Relaxed structures from a DFT study of Rh on W's site in WS2 (P63/mmc)

They can include metastable forms and reference structures, such as a clean host or a free molecule. Learned potentials proposed many of the starting structures, and made any amorphous part.

A periodic cell (RhS36W17, charge +1), relaxed in r2SCAN+rVV10 with forces of up to 0.16 eV/Å left:
54
Lattice="9.5115 0 0 4.7557 8.2372 0 0 0 12.4942" pbc="T T T"
S 1.68 0.817 1.479
S 7.834 0.846 1.47
S 4.758 6.345 1.546
S 4.759 0.889 1.561
S 3.122 3.651 1.606
S 6.386 3.658 1.606
S 7.961 6.354 1.566
S 11.072 6.353 1.578
S 9.495 3.619 1.699
Rh 9.511 1.524 2.879
W 3.159 1.79 3.117
W 6.336 1.8 3.117
W 4.749 4.533 3.136
W 6.365 7.28 3.079
W 9.511 7.305 3.138
W 12.665 7.304 3.083
W 7.936 4.605 3.227
W 11.052 4.581 3.213
S 1.553 0.914 4.591
S 7.977 0.947 4.585
S 4.756 0.899 4.678
S 3.153 3.629 4.708
S 6.346 3.627 4.715
S 4.756 6.402 4.65
S 7.911 6.465 4.724
S 11.129 6.46 4.699
S 9.495 3.941 4.896
S 3.167 1.819 7.813
S 6.339 1.817 7.814
S 9.509 1.82 7.815
S 4.754 4.566 7.814
S 7.921 4.567 7.813
S 11.095 4.567 7.812
S 6.338 7.313 7.814
S 9.508 7.314 7.813
S 12.681 7.313 7.814
W 1.589 0.911 9.373
W 4.759 0.91 9.371
W 7.931 0.911 9.373
W 3.174 3.656 9.37
W 6.345 3.655 9.37
W 9.515 3.658 9.367
W 4.76 6.402 9.372
W 7.929 6.402 9.369
W 11.1 6.403 9.368
S 3.169 1.821 10.927
S 6.337 1.821 10.928
S 9.509 1.823 10.928
S 4.753 4.564 10.928
S 7.925 4.566 10.927
S 11.092 4.566 10.925
S 6.34 7.31 10.928
S 9.508 7.31 10.927
S 12.678 7.31 10.927

A periodic cell (RhS36W17, charge +2, atomic moments summing to 0.9 μB), relaxed in r2SCAN+rVV10 with forces of up to 0.22 eV/Å left:
54
Lattice="9.5115 0 0 4.7557 8.2372 0 0 0 12.4942" pbc="T T T"
S 7.941 6.428 1.524
S 11.086 6.425 1.543
S 1.539 0.899 1.627
S 4.756 0.913 1.559
S 8.004 0.926 1.642
S 3.155 3.64 1.572
S 6.359 3.644 1.568
S 9.502 3.75 1.558
S 4.756 6.362 1.551
W 3.171 1.805 3.128
W 6.326 1.817 3.128
Rh 9.539 1.988 3.125
W 4.754 4.546 3.125
W 7.909 4.642 3.126
W 11.086 4.612 3.123
W 6.339 7.216 3.124
W 12.686 7.24 3.121
W 9.504 7.329 3.125
S 1.541 0.896 4.631
S 8.004 0.922 4.609
S 4.756 0.912 4.694
S 3.153 3.645 4.678
S 6.36 3.646 4.684
S 9.504 3.748 4.686
S 4.753 6.361 4.696
S 7.94 6.428 4.726
S 11.089 6.426 4.703
S 3.168 1.824 7.815
S 6.339 1.824 7.814
S 9.509 1.827 7.816
S 4.753 4.571 7.816
S 7.925 4.573 7.814
S 11.093 4.572 7.814
S 6.339 7.319 7.815
S 9.508 7.321 7.816
S 12.68 7.319 7.814
W 1.589 0.917 9.371
W 4.76 0.917 9.371
W 7.931 0.918 9.37
W 3.174 3.662 9.369
W 6.346 3.661 9.369
W 9.515 3.664 9.369
W 4.76 6.41 9.37
W 7.93 6.41 9.37
W 11.101 6.41 9.368
S 3.166 1.826 10.927
S 6.34 1.826 10.926
S 9.509 1.828 10.924
S 4.753 4.571 10.923
S 7.923 4.574 10.924
S 11.093 4.574 10.924
S 6.338 7.32 10.926
S 9.51 7.318 10.925
S 12.678 7.319 10.924

A periodic cell (RhS36W17, charge -3), relaxed in HSE06 with forces of up to 0.15 eV/Å left:
54
Lattice="9.5115 0 0 4.7557 8.2372 0 0 0 12.4942" pbc="T T T"
S 1.755 0.859 1.477
S 4.764 0.882 1.496
S 7.768 0.881 1.479
S 3.152 3.702 1.593
S 6.342 3.717 1.587
S 7.977 6.34 1.57
S 11.056 6.34 1.57
S 4.761 6.426 1.56
S 9.503 3.483 1.803
Rh 9.512 1.209 2.908
W 3.28 1.855 3.091
W 6.222 1.874 3.09
W 4.745 4.611 3.12
W 6.433 7.324 3.075
W 9.515 7.31 3.123
W 12.598 7.325 3.077
W 7.894 4.594 3.199
W 11.1 4.595 3.196
S 7.907 0.994 4.54
S 1.62 0.968 4.554
S 4.759 6.477 4.625
S 4.763 0.898 4.706
S 3.191 3.675 4.677
S 6.299 3.687 4.684
S 11.108 6.446 4.691
S 7.927 6.452 4.693
S 9.497 3.805 4.822
S 3.171 1.843 7.805
S 6.343 1.842 7.804
S 9.511 1.839 7.799
S 4.756 4.592 7.801
S 7.926 4.586 7.799
S 11.096 4.585 7.794
S 6.339 7.335 7.804
S 9.514 7.335 7.801
S 12.682 7.335 7.802
W 9.518 3.675 9.35
W 1.589 0.93 9.356
W 4.763 0.931 9.356
W 7.932 0.93 9.356
W 3.17 3.681 9.354
W 6.346 3.676 9.354
W 4.76 6.423 9.355
W 7.931 6.42 9.352
W 11.101 6.415 9.352
S 3.172 1.845 10.905
S 6.343 1.844 10.908
S 9.512 1.841 10.909
S 4.756 4.589 10.906
S 7.928 4.584 10.905
S 11.091 4.585 10.908
S 6.344 7.332 10.906
S 9.513 7.329 10.903
S 12.68 7.332 10.907

A periodic cell (RhS36W17, charge +3), relaxed in HSE06:
54
Lattice="9.5115 0 0 4.7557 8.2372 0 0 0 12.4942" pbc="T T T"
S 7.942 6.422 1.539
S 1.546 0.902 1.627
S 4.755 0.912 1.568
S 7.99 0.927 1.637
S 3.155 3.639 1.585
S 6.356 3.642 1.582
S 9.502 3.724 1.581
S 4.756 6.38 1.57
S 11.086 6.42 1.555
W 3.174 1.798 3.13
W 6.323 1.807 3.131
Rh 9.536 1.943 3.128
W 4.752 4.556 3.123
W 7.914 4.635 3.126
W 11.083 4.611 3.124
W 6.356 7.241 3.122
W 9.507 7.329 3.125
W 12.67 7.263 3.117
S 1.55 0.899 4.634
S 7.989 0.922 4.614
S 4.755 0.911 4.688
S 3.152 3.647 4.665
S 6.357 3.646 4.67
S 9.503 3.721 4.665
S 4.752 6.378 4.675
S 7.938 6.426 4.711
S 11.09 6.423 4.69
S 3.17 1.824 7.829
S 6.339 1.824 7.829
S 9.51 1.828 7.829
S 4.755 4.574 7.829
S 7.928 4.574 7.827
S 11.093 4.572 7.826
S 6.341 7.319 7.827
S 9.508 7.321 7.829
S 12.682 7.32 7.826
W 1.59 0.918 9.37
W 4.76 0.917 9.374
W 7.932 0.919 9.37
W 3.175 3.665 9.368
W 6.348 3.663 9.367
W 9.516 3.665 9.368
W 4.76 6.413 9.37
W 7.93 6.411 9.37
W 11.101 6.41 9.367
S 3.165 1.827 10.913
S 6.342 1.829 10.912
S 9.51 1.829 10.91
S 4.755 4.575 10.908
S 7.923 4.576 10.911
S 11.095 4.577 10.91
S 6.339 7.323 10.912
S 9.511 7.317 10.911
S 12.677 7.322 10.909

A periodic cell (RhS36W17, charge -1, net moment 2 μB), relaxed in HSE06:
54
Lattice="9.5115 0 0 4.7557 8.2372 0 0 0 12.4942" pbc="T T T"
S 1.726 0.827 1.487
S 4.757 0.874 1.547
S 7.795 0.852 1.484
S 3.135 3.669 1.617
S 6.362 3.68 1.616
S 7.967 6.342 1.583
S 11.059 6.34 1.589
S 4.759 6.387 1.568
S 9.495 3.54 1.773
Rh 9.514 1.331 2.899
W 3.216 1.81 3.11
W 6.279 1.823 3.107
W 4.745 4.574 3.136
W 6.401 7.302 3.088
W 9.511 7.298 3.139
W 12.629 7.312 3.088
W 7.917 4.599 3.221
W 11.075 4.589 3.217
S 1.595 0.93 4.583
S 7.933 0.96 4.568
S 4.755 6.441 4.639
S 4.758 0.891 4.689
S 3.174 3.643 4.69
S 6.319 3.647 4.694
S 7.919 6.454 4.713
S 11.116 6.451 4.7
S 9.498 3.856 4.856
S 3.168 1.825 7.82
S 6.341 1.825 7.82
S 9.51 1.824 7.819
S 4.754 4.573 7.82
S 7.923 4.571 7.819
S 11.096 4.571 7.817
S 6.338 7.318 7.821
S 9.511 7.317 7.82
S 12.681 7.319 7.82
W 1.588 0.914 9.371
W 4.759 0.914 9.368
W 7.93 0.915 9.371
W 3.173 3.661 9.368
W 6.344 3.661 9.369
W 9.514 3.66 9.365
W 4.758 6.405 9.369
W 7.929 6.403 9.367
W 11.1 6.404 9.368
S 3.171 1.827 10.916
S 6.339 1.826 10.917
S 9.511 1.827 10.92
S 4.754 4.571 10.918
S 7.927 4.569 10.917
S 11.093 4.569 10.917
S 6.341 7.314 10.916
S 9.51 7.314 10.915
S 12.68 7.314 10.917

A periodic cell (RhS36W17, charge +1, net moment 2 μB), relaxed in HSE06 with forces of up to 0.11 eV/Å left:
54
Lattice="9.5115 0 0 4.7557 8.2372 0 0 0 12.4942" pbc="T T T"
S 1.726 0.859 1.508
S 7.985 6.403 1.543
S 4.804 0.917 1.556
S 7.957 0.965 1.584
S 9.511 3.635 1.649
S 3.157 3.675 1.58
S 6.343 3.7 1.575
S 4.776 6.438 1.565
S 11.124 6.423 1.564
Rh 9.673 1.613 3.032
W 3.208 1.807 3.109
W 6.327 1.877 3.117
W 4.751 4.6 3.116
W 7.902 4.628 3.147
W 11.079 4.611 3.127
W 6.423 7.321 3.093
W 9.549 7.328 3.116
W 12.687 7.359 3.108
S 1.673 0.893 4.646
S 7.981 0.997 4.609
S 4.782 6.455 4.646
S 4.796 0.918 4.671
S 3.16 3.669 4.655
S 6.327 3.696 4.678
S 9.498 3.758 4.708
S 7.966 6.444 4.693
S 11.134 6.441 4.671
S 3.173 1.835 7.807
S 6.344 1.836 7.807
S 9.515 1.835 7.807
S 4.757 4.582 7.807
S 7.929 4.581 7.806
S 11.098 4.582 7.806
S 6.344 7.327 7.808
S 9.515 7.328 7.807
S 12.684 7.329 7.806
W 1.593 0.925 9.355
W 4.764 0.925 9.354
W 7.934 0.926 9.354
W 3.176 3.671 9.354
W 6.348 3.671 9.354
W 9.519 3.67 9.353
W 4.762 6.417 9.354
W 7.934 6.416 9.354
W 11.104 6.416 9.354
S 3.174 1.836 10.901
S 6.344 1.837 10.901
S 9.515 1.836 10.902
S 4.757 4.582 10.901
S 7.93 4.581 10.901
S 11.097 4.582 10.902
S 6.344 7.326 10.901
S 9.515 7.326 10.9
S 12.683 7.328 10.902

A periodic cell (RhS36W17, net moment 3 μB), relaxed in HSE06 with forces of up to 0.19 eV/Å left:
54
Lattice="9.5115 0 0 4.7557 8.2372 0 0 0 12.4942" pbc="T T T"
S 1.653 0.884 1.581
S 4.758 0.881 1.556
S 7.87 0.906 1.582
S 9.493 3.626 1.619
S 3.166 3.659 1.582
S 6.329 3.667 1.579
S 4.759 6.424 1.585
S 7.944 6.395 1.554
S 11.085 6.384 1.57
Rh 9.506 1.509 3.112
W 3.216 1.821 3.126
W 6.282 1.833 3.126
W 4.746 4.58 3.126
W 7.894 4.595 3.13
W 11.096 4.573 3.131
W 6.393 7.303 3.124
W 9.509 7.295 3.126
W 12.642 7.315 3.123
S 9.494 3.646 4.649
S 1.65 0.887 4.668
S 4.758 0.881 4.696
S 7.875 0.912 4.658
S 3.168 3.659 4.673
S 6.328 3.665 4.675
S 4.758 6.425 4.664
S 7.943 6.397 4.699
S 11.089 6.389 4.682
S 3.17 1.823 7.821
S 6.34 1.823 7.821
S 9.51 1.822 7.82
S 4.754 4.569 7.821
S 7.925 4.567 7.82
S 11.095 4.567 7.82
S 6.34 7.313 7.821
S 9.511 7.313 7.821
S 12.68 7.313 7.82
W 1.588 0.911 9.368
W 4.759 0.911 9.369
W 7.93 0.911 9.368
W 3.173 3.657 9.369
W 6.345 3.657 9.369
W 9.515 3.656 9.368
W 4.759 6.403 9.368
W 7.93 6.401 9.368
W 11.1 6.401 9.369
S 3.17 1.822 10.916
S 6.34 1.822 10.916
S 9.511 1.821 10.916
S 4.754 4.569 10.917
S 7.926 4.566 10.918
S 11.094 4.566 10.918
S 6.34 7.313 10.915
S 9.511 7.312 10.916
S 12.68 7.313 10.916

A periodic cell (RhS36W17, charge +2, net moment 1 μB), relaxed in DD-RSH-CAM with forces of up to 0.13 eV/Å left:
54
Lattice="9.5115 0 0 4.7557 8.2372 0 0 0 12.4942" pbc="T T T"
S 7.918 6.45 1.549
S 1.603 0.931 1.557
S 4.732 0.955 1.566
S 7.875 0.959 1.557
S 3.122 3.704 1.591
S 6.326 3.716 1.588
S 9.47 3.695 1.639
S 4.732 6.449 1.564
S 11.057 6.446 1.565
Rh 9.49 1.745 3.014
W 3.155 1.855 3.132
W 6.293 1.869 3.129
W 4.722 4.617 3.128
W 11.046 4.643 3.145
W 6.343 7.35 3.105
W 9.484 7.368 3.127
W 12.635 7.368 3.104
W 7.891 4.67 3.154
S 1.571 0.966 4.639
S 7.922 0.998 4.616
S 4.735 0.952 4.687
S 3.129 3.709 4.681
S 6.318 3.709 4.685
S 4.727 6.474 4.661
S 7.904 6.486 4.708
S 11.078 6.481 4.683
S 9.472 3.845 4.758
S 3.164 1.824 7.814
S 6.335 1.822 7.815
S 9.505 1.825 7.817
S 4.749 4.572 7.817
S 7.92 4.572 7.816
S 11.088 4.572 7.814
S 6.334 7.319 7.816
S 9.503 7.32 7.816
S 12.676 7.32 7.815
W 1.585 0.916 9.365
W 4.754 0.916 9.364
W 7.925 0.917 9.365
W 3.169 3.661 9.363
W 6.341 3.661 9.363
W 9.51 3.663 9.362
W 4.755 6.409 9.365
W 7.925 6.408 9.363
W 11.095 6.408 9.362
S 3.163 1.826 10.913
S 6.334 1.827 10.913
S 9.505 1.828 10.912
S 4.748 4.571 10.911
S 7.92 4.573 10.912
S 11.088 4.573 10.911
S 6.336 7.319 10.914
S 9.505 7.316 10.912
S 12.673 7.318 10.912

A periodic cell (RhS36W17, charge +1), relaxed in DD-RSH-CAM:
54
Lattice="9.5115 0 0 4.7557 8.2372 0 0 0 12.4942" pbc="T T T"
S 1.709 0.852 1.475
S 7.868 0.874 1.461
S 4.789 6.376 1.538
S 4.788 0.922 1.555
S 3.149 3.677 1.605
S 6.416 3.687 1.603
S 7.986 6.39 1.559
S 11.098 6.384 1.572
S 9.526 3.648 1.704
Rh 9.533 1.55 2.859
W 3.194 1.814 3.106
W 6.369 1.822 3.1
W 4.778 4.566 3.122
W 6.393 7.317 3.066
W 9.54 7.34 3.124
W 12.696 7.335 3.066
W 7.971 4.645 3.21
W 11.079 4.62 3.204
S 1.589 0.952 4.57
S 8.006 0.979 4.555
S 4.784 6.436 4.63
S 4.791 0.931 4.657
S 3.183 3.659 4.687
S 6.379 3.657 4.688
S 7.938 6.5 4.701
S 11.158 6.497 4.677
S 9.526 3.976 4.876
S 3.174 1.835 7.806
S 6.347 1.834 7.807
S 9.516 1.836 7.809
S 4.761 4.583 7.808
S 7.927 4.583 7.809
S 11.104 4.584 7.808
S 6.345 7.33 7.809
S 9.516 7.329 7.808
S 12.688 7.33 7.808
W 1.595 0.927 9.36
W 4.765 0.926 9.357
W 7.937 0.927 9.36
W 3.181 3.671 9.357
W 6.35 3.671 9.358
W 9.521 3.673 9.355
W 4.766 6.417 9.358
W 7.936 6.417 9.357
W 11.107 6.418 9.357
S 3.177 1.838 10.906
S 6.344 1.837 10.906
S 9.517 1.839 10.909
S 4.76 4.581 10.908
S 7.932 4.582 10.907
S 11.1 4.582 10.907
S 6.347 7.326 10.907
S 9.516 7.327 10.906
S 12.686 7.326 10.907

A periodic cell (RhS36W17, net moment 1 μB), relaxed in DD-RSH-CAM:
54
Lattice="9.5115 0 0 4.7557 8.2372 0 0 0 12.4942" pbc="T T T"
S 1.751 0.778 1.448
S 7.865 0.89 1.509
S 4.775 0.886 1.564
S 3.096 3.65 1.616
S 6.338 3.677 1.611
S 7.976 6.334 1.574
S 4.747 6.369 1.558
S 11.08 6.361 1.591
S 9.477 3.564 1.761
Rh 9.623 1.411 2.889
W 3.164 1.769 3.106
W 6.304 1.842 3.116
W 4.719 4.557 3.135
W 6.395 7.276 3.077
W 9.521 7.302 3.137
W 12.661 7.331 3.091
W 7.892 4.601 3.227
W 11.027 4.589 3.216
S 1.608 0.873 4.599
S 7.988 1.001 4.559
S 4.752 6.425 4.641
S 4.761 0.898 4.671
S 3.13 3.623 4.688
S 6.293 3.65 4.709
S 7.92 6.455 4.715
S 11.13 6.464 4.693
S 9.48 3.896 4.868
S 3.166 1.822 7.819
S 6.338 1.823 7.819
S 9.508 1.822 7.819
S 4.75 4.57 7.819
S 7.919 4.569 7.82
S 11.094 4.57 7.818
S 6.336 7.316 7.82
S 9.509 7.315 7.819
S 12.679 7.317 7.819
W 1.586 0.913 9.371
W 4.758 0.912 9.369
W 7.928 0.913 9.371
W 3.17 3.659 9.369
W 6.341 3.659 9.37
W 9.512 3.659 9.367
W 4.756 6.404 9.37
W 7.927 6.402 9.369
W 11.098 6.403 9.369
S 3.169 1.825 10.918
S 6.337 1.824 10.919
S 9.509 1.825 10.922
S 4.75 4.568 10.921
S 7.924 4.567 10.92
S 11.091 4.568 10.921
S 6.338 7.311 10.918
S 9.508 7.313 10.919
S 12.677 7.314 10.92

A periodic cell (RhS36W17, charge -1), relaxed in DD-RSH-CAM:
54
Lattice="9.5115 0 0 4.7557 8.2372 0 0 0 12.4942" pbc="T T T"
S 1.836 0.783 1.407
S 4.834 0.921 1.545
S 7.921 0.968 1.529
S 3.104 3.68 1.604
S 6.321 3.733 1.589
S 8.023 6.339 1.566
S 4.766 6.419 1.557
S 11.122 6.4 1.584
S 9.49 3.56 1.778
Rh 9.73 1.381 2.894
W 3.204 1.784 3.084
W 6.313 1.929 3.111
W 4.723 4.6 3.124
W 6.456 7.303 3.059
W 9.563 7.33 3.124
W 12.687 7.386 3.089
W 7.867 4.607 3.214
W 11.036 4.62 3.198
S 8.056 1.091 4.523
S 1.681 0.871 4.599
S 4.782 6.475 4.622
S 4.803 0.931 4.664
S 3.134 3.646 4.664
S 6.272 3.709 4.71
S 7.959 6.468 4.696
S 11.162 6.494 4.682
S 9.487 3.892 4.843
S 3.172 1.839 7.804
S 6.344 1.841 7.804
S 9.514 1.839 7.803
S 4.753 4.588 7.803
S 7.925 4.585 7.802
S 11.098 4.587 7.801
S 6.341 7.331 7.806
S 9.515 7.331 7.803
S 12.683 7.334 7.804
W 1.592 0.929 9.357
W 4.763 0.929 9.354
W 7.934 0.931 9.356
W 3.174 3.676 9.354
W 6.346 3.677 9.355
W 9.518 3.676 9.351
W 4.76 6.421 9.355
W 7.933 6.418 9.353
W 11.103 6.419 9.355
S 3.175 1.842 10.904
S 6.342 1.842 10.905
S 9.514 1.841 10.907
S 4.753 4.586 10.906
S 7.929 4.583 10.905
S 11.094 4.584 10.907
S 6.343 7.326 10.903
S 9.513 7.329 10.904
S 12.682 7.332 10.906

A periodic cell (RhS36W17, charge -2, net moment 1 μB), relaxed in DD-RSH-CAM:
54
Lattice="9.5115 0 0 4.7557 8.2372 0 0 0 12.4942" pbc="T T T"
S 1.765 0.83 1.456
S 4.776 0.887 1.513
S 7.806 0.901 1.492
S 3.13 3.684 1.595
S 6.334 3.715 1.589
S 7.981 6.339 1.566
S 4.754 6.419 1.556
S 11.07 6.359 1.572
S 9.496 3.516 1.783
Rh 9.559 1.263 2.907
W 3.245 1.821 3.09
W 6.243 1.881 3.096
W 4.731 4.6 3.12
W 6.427 7.311 3.071
W 9.52 7.311 3.123
W 12.621 7.34 3.079
W 7.883 4.594 3.205
W 11.065 4.602 3.192
S 7.937 1.01 4.541
S 1.633 0.926 4.578
S 4.758 6.469 4.624
S 4.767 0.9 4.693
S 3.163 3.657 4.669
S 6.287 3.687 4.69
S 7.929 6.455 4.696
S 11.117 6.456 4.686
S 9.486 3.83 4.825
S 3.169 1.84 7.802
S 6.341 1.841 7.803
S 9.511 1.839 7.8
S 4.753 4.59 7.801
S 7.925 4.585 7.798
S 11.095 4.586 7.797
S 6.338 7.333 7.803
S 9.512 7.332 7.801
S 12.681 7.334 7.802
W 1.589 0.929 9.356
W 4.76 0.93 9.354
W 7.931 0.931 9.356
W 3.172 3.676 9.354
W 6.345 3.677 9.354
W 9.515 3.675 9.35
W 4.759 6.422 9.355
W 7.93 6.418 9.352
W 11.101 6.418 9.354
S 3.171 1.842 10.905
S 6.34 1.842 10.906
S 9.511 1.841 10.908
S 4.753 4.587 10.906
S 7.928 4.583 10.906
S 11.092 4.583 10.907
S 6.342 7.329 10.905
S 9.511 7.329 10.904
S 12.679 7.331 10.907

A periodic cell (RhS36W17, charge -3), relaxed in DD-RSH-CAM with forces of up to 0.12 eV/Å left:
54
Lattice="9.5115 0 0 4.7557 8.2372 0 0 0 12.4942" pbc="T T T"
S 1.753 0.86 1.476
S 4.765 0.882 1.494
S 7.772 0.882 1.477
S 3.151 3.7 1.591
S 6.343 3.716 1.584
S 7.976 6.342 1.567
S 11.058 6.342 1.567
S 4.762 6.425 1.556
S 9.503 3.487 1.798
Rh 9.512 1.219 2.908
W 3.279 1.853 3.091
W 6.223 1.872 3.09
W 4.745 4.609 3.12
W 6.43 7.323 3.076
W 9.516 7.31 3.123
W 12.602 7.323 3.077
W 7.895 4.596 3.199
W 11.099 4.598 3.195
S 7.909 0.995 4.543
S 1.619 0.967 4.556
S 4.76 6.475 4.628
S 4.764 0.898 4.708
S 3.189 3.674 4.678
S 6.3 3.686 4.685
S 11.109 6.447 4.693
S 7.927 6.453 4.694
S 9.497 3.806 4.823
S 3.171 1.843 7.802
S 6.343 1.842 7.802
S 9.511 1.839 7.796
S 4.755 4.592 7.798
S 7.926 4.586 7.796
S 11.096 4.585 7.791
S 6.339 7.334 7.802
S 9.514 7.334 7.799
S 12.682 7.334 7.799
W 1.589 0.93 9.356
W 4.764 0.931 9.356
W 7.931 0.93 9.357
W 3.17 3.681 9.354
W 6.346 3.675 9.354
W 9.518 3.675 9.35
W 4.76 6.423 9.356
W 7.931 6.42 9.352
W 11.101 6.414 9.353
S 3.171 1.845 10.908
S 6.344 1.844 10.911
S 9.512 1.84 10.912
S 4.756 4.589 10.909
S 7.928 4.584 10.908
S 11.09 4.585 10.912
S 6.343 7.332 10.909
S 9.513 7.328 10.906
S 12.679 7.331 10.91

A periodic cell (RhS36W17, charge +3), relaxed in DD-RSH-CAM:
54
Lattice="9.5115 0 0 4.7557 8.2372 0 0 0 12.4942" pbc="T T T"
S 7.942 6.422 1.536
S 1.546 0.902 1.627
S 4.756 0.912 1.567
S 7.992 0.928 1.637
S 3.156 3.639 1.581
S 6.356 3.643 1.578
S 9.502 3.724 1.58
S 4.757 6.379 1.566
S 11.087 6.42 1.553
W 3.173 1.801 3.13
W 6.324 1.81 3.131
Rh 9.537 1.944 3.128
W 4.753 4.555 3.124
W 7.912 4.635 3.126
W 11.085 4.61 3.124
W 6.354 7.239 3.122
W 9.507 7.329 3.125
W 12.672 7.262 3.117
S 1.55 0.899 4.635
S 7.991 0.923 4.614
S 4.755 0.912 4.69
S 3.153 3.648 4.669
S 6.356 3.647 4.675
S 9.503 3.722 4.666
S 4.752 6.377 4.679
S 7.938 6.426 4.714
S 11.09 6.424 4.693
S 3.17 1.824 7.827
S 6.339 1.823 7.827
S 9.51 1.827 7.826
S 4.754 4.574 7.827
S 7.927 4.574 7.825
S 11.093 4.572 7.824
S 6.34 7.318 7.825
S 9.508 7.32 7.827
S 12.681 7.32 7.824
W 1.589 0.917 9.37
W 4.76 0.917 9.374
W 7.932 0.919 9.37
W 3.175 3.664 9.368
W 6.348 3.663 9.367
W 9.515 3.665 9.368
W 4.76 6.413 9.37
W 7.93 6.411 9.37
W 11.101 6.41 9.367
S 3.165 1.827 10.915
S 6.341 1.829 10.914
S 9.509 1.829 10.913
S 4.754 4.574 10.91
S 7.923 4.575 10.913
S 11.095 4.577 10.912
S 6.339 7.323 10.915
S 9.51 7.317 10.914
S 12.677 7.322 10.912

A periodic cell (RhS36W17, charge -1, net moment 2 μB), relaxed in DD-RSH-CAM:
54
Lattice="9.5115 0 0 4.7557 8.2372 0 0 0 12.4942" pbc="T T T"
S 1.725 0.827 1.486
S 4.758 0.875 1.545
S 7.798 0.854 1.483
S 3.135 3.669 1.614
S 6.362 3.68 1.613
S 7.967 6.343 1.581
S 11.06 6.341 1.586
S 4.759 6.387 1.565
S 9.495 3.543 1.769
Rh 9.515 1.335 2.898
W 3.216 1.81 3.11
W 6.28 1.823 3.107
W 4.745 4.573 3.136
W 6.398 7.301 3.088
W 9.511 7.299 3.139
W 12.632 7.311 3.088
W 7.917 4.599 3.221
W 11.075 4.589 3.218
S 1.594 0.931 4.584
S 7.935 0.962 4.568
S 4.756 6.44 4.642
S 4.759 0.891 4.69
S 3.174 3.643 4.693
S 6.32 3.647 4.697
S 7.919 6.454 4.714
S 11.116 6.451 4.702
S 9.498 3.856 4.858
S 3.168 1.825 7.818
S 6.34 1.825 7.818
S 9.51 1.824 7.817
S 4.754 4.572 7.817
S 7.923 4.57 7.816
S 11.095 4.571 7.815
S 6.338 7.318 7.818
S 9.51 7.317 7.818
S 12.681 7.318 7.818
W 1.588 0.914 9.371
W 4.759 0.914 9.368
W 7.93 0.915 9.371
W 3.173 3.661 9.368
W 6.344 3.661 9.369
W 9.514 3.66 9.366
W 4.758 6.405 9.369
W 7.929 6.403 9.367
W 11.1 6.403 9.368
S 3.171 1.827 10.918
S 6.338 1.826 10.919
S 9.51 1.826 10.922
S 4.753 4.57 10.921
S 7.927 4.568 10.92
S 11.093 4.569 10.92
S 6.34 7.313 10.919
S 9.51 7.313 10.918
S 12.679 7.314 10.92

A periodic cell (RhS36W17, charge +1, net moment 2 μB), relaxed in DD-RSH-CAM:
54
Lattice="9.5115 0 0 4.7557 8.2372 0 0 0 12.4942" pbc="T T T"
S 1.725 0.86 1.509
S 7.985 6.403 1.541
S 4.804 0.918 1.554
S 7.957 0.966 1.582
S 9.511 3.636 1.646
S 3.158 3.676 1.576
S 6.344 3.7 1.572
S 4.776 6.437 1.562
S 11.125 6.423 1.562
Rh 9.67 1.613 3.031
W 3.208 1.81 3.11
W 6.328 1.878 3.117
W 4.752 4.6 3.116
W 7.902 4.627 3.147
W 11.08 4.609 3.127
W 6.421 7.321 3.094
W 9.549 7.328 3.117
W 12.689 7.358 3.108
S 1.673 0.894 4.647
S 7.982 0.997 4.611
S 4.797 0.919 4.673
S 3.161 3.67 4.659
S 6.328 3.696 4.681
S 9.498 3.758 4.71
S 7.965 6.445 4.695
S 11.134 6.441 4.673
S 4.782 6.454 4.65
S 3.173 1.835 7.804
S 6.344 1.835 7.804
S 9.515 1.835 7.805
S 4.756 4.582 7.805
S 7.928 4.581 7.804
S 11.098 4.581 7.803
S 6.343 7.327 7.805
S 9.515 7.328 7.805
S 12.684 7.329 7.803
W 1.593 0.925 9.355
W 4.764 0.925 9.354
W 7.934 0.926 9.354
W 3.176 3.671 9.354
W 6.348 3.671 9.354
W 9.519 3.67 9.353
W 4.762 6.417 9.354
W 7.934 6.416 9.353
W 11.104 6.416 9.354
S 3.174 1.836 10.903
S 6.344 1.836 10.904
S 9.514 1.836 10.904
S 4.756 4.582 10.903
S 7.93 4.58 10.903
S 11.097 4.581 10.905
S 6.344 7.325 10.903
S 9.514 7.326 10.903
S 12.683 7.327 10.904

A periodic cell (RhS36W17, net moment 3 μB), relaxed in DD-RSH-CAM:
54
Lattice="9.5115 0 0 4.7557 8.2372 0 0 0 12.4942" pbc="T T T"
S 1.653 0.885 1.579
S 4.758 0.881 1.555
S 7.873 0.907 1.584
S 9.494 3.633 1.607
S 3.167 3.66 1.581
S 6.33 3.666 1.579
S 4.758 6.428 1.584
S 7.944 6.393 1.552
S 11.085 6.384 1.566
Rh 9.509 1.509 3.115
W 3.215 1.82 3.125
W 6.283 1.828 3.124
W 4.746 4.583 3.125
W 7.9 4.592 3.128
W 11.094 4.575 3.128
W 6.396 7.306 3.124
W 9.509 7.293 3.125
W 12.636 7.315 3.123
S 1.65 0.887 4.667
S 4.758 0.88 4.694
S 7.877 0.911 4.659
S 9.495 3.648 4.657
S 3.168 3.659 4.672
S 6.329 3.664 4.674
S 4.758 6.429 4.665
S 7.943 6.396 4.699
S 11.088 6.388 4.685
S 3.169 1.822 7.819
S 6.339 1.822 7.819
S 9.51 1.821 7.818
S 4.754 4.568 7.819
S 7.925 4.566 7.818
S 11.094 4.566 7.818
S 6.339 7.313 7.819
S 9.51 7.313 7.82
S 12.68 7.313 7.818
W 1.588 0.911 9.369
W 4.759 0.911 9.37
W 7.93 0.911 9.369
W 3.173 3.657 9.369
W 6.344 3.657 9.369
W 9.514 3.655 9.369
W 4.758 6.403 9.369
W 7.929 6.401 9.369
W 11.1 6.401 9.369
S 3.169 1.822 10.919
S 6.34 1.822 10.92
S 9.51 1.821 10.92
S 4.754 4.568 10.92
S 7.925 4.566 10.92
S 11.094 4.566 10.92
S 6.34 7.312 10.919
S 9.51 7.312 10.919
S 12.68 7.313 10.92
